Simulation summary

Compound	Symmetry	System	Theory	Average volume per atom [Å³/atom]	observed
TiGeTe6	C2/m	spin-restricted	r2SCAN+rVV10	29.8	-
CrMgLa2O6	P-1	-	r²SCAN	11.8	-
MoY3O7	C222_1	-	r2SCAN+U	13.1	-
AuCu4Hf	F-43m	-	r²SCAN	13.6	-
Ba2TiO4 (barium orthotitanate)	I4/mmm	-	r2SCAN+rVV10	15.1	Ba2TiO4 (P21/c): volume = 17.65 Å³/atom (diffraction)
TlMoHf2	Fm-3m	-	r²SCAN	19.9	-
1T-TaSe2	P-3m1	-	r2SCAN+D4	22.5	TaSe2 (P63/mmc): volume = 21.75 Å³/atom (diffraction)
ZrCl (zirconium monochloride)	Fm-3m	spin-restricted	r²SCAN	18.1	ZrCl (R-3m): volume = 22.37 Å³/atom (diffraction)
Hf5Sc5Si6	Amm2	-	r²SCAN	18.6	-
MnAl7Ti8N16	P-1	-	r²SCAN	9.0	-
In3Ag5Sr2	Ibam	-	r²SCAN	24.8	-
Al2SbAs	I-42d	-	HSE06+D3	24.9	-
NdKTe4	P4/nbm	-	r2SCAN+rVV10	34.7	volume = 34.78 Å³/atom (diffraction)
Tm3Pd8Sb4	Fm-3m	-	r²SCAN	18.7	-
BeNb2Si	Amm2	-	r²SCAN	14.2	-
Ce2NdNi9	R-3m	-	r²SCAN	14.3	-
Ta7RuZn8O28	P1	-	r²SCAN	12.4	-
Mg32Bi15SbO72	P3	-	r²SCAN	11.4	-
NbMg15Si16O48	Cm	-	r²SCAN	8.5	-
PbHg7Mg8Si16As32	I-4	-	r2SCANh	23.8	-
L12 Al3Lu	Pm-3m	-	r²SCAN	18.0	-
AlNi4Ge3	Cm	-	r²SCAN	13.1	-
In5As3Se3	Cm	-	r²SCAN	29.5	-
W2Ba3O9	R-3c	-	HSE06	15.0	volume = 14.77 Å³/atom (diffraction)
Rb2W(O2)4	P21/c	-	r2SCAN+rVV10	15.5	-
AlGa2Pt2	P-3m1	-	r²SCAN	16.2	-
ZnCa2As2	Cmc2_1	-	r²SCAN	23.7	-
Sn2ZnCdSb4	I-4	-	r2SCAN+rVV10	32.7	-
TiAgLiF6	P-31c	-	r2SCAN+rVV10	12.8	-
Nb2Ba3O8	C2/c	spin-restricted	r²SCAN	17.5	Nb2Ba3O8 (R-3m): volume = 17.29 Å³/atom (diffraction)
Sc10C3Sb4	I4/mmm	-	r²SCAN	19.4	-
MgAgAs-type PbAuY	-	-	LDA	24.8	volume = 25.39 Å³/atom (diffraction)